DFT results

SiC in P6<sub>3</sub>/mmc by LDA → calculated band gap 0.68 eV; vs experimental value: SiC (phase not stated): band gap 3.0 eV (indirect)
WC-type MoP, (0001)-plane biaxial strain: -2% by r²SCAN → calculated band gap 0.00 eV; vs experimental value: unstrained MoP (P-6m2): band gap 0 eV (a metal, no gap)
SrAl<sub>2</sub>ZrO<sub>6</sub> in P4/mmm by GW (G0W0@PBE) → calculated band gap 3.13 eV
CdBi2Sb2Te7 in P3m1 by rev-vdW-DF2 (remark: doubtful: the gap is so narrow that the bands may be crossed or inverted) → calculated band gap 0.13 eV
Na<sub>2</sub>KScF<sub>6</sub> in Fm-3m by r²SCAN → calculated band gap 6.02 eV
Ga3AlP4 in Amm2, at 6 GPa by HSE06@PBE → calculated band gap 2.16 eV
YScGaN<sub>3</sub> in P3m1 by GGA-PBEsol → calculated band gap 0.68 eV
CuSbS2 in Pnma, +1% uniaxial strain along [001] by HSE → calculated band gap 1.57 eV; vs experimental value: unstrained CuSbS2 (Pnma): band gap 1.5 eV (approximate)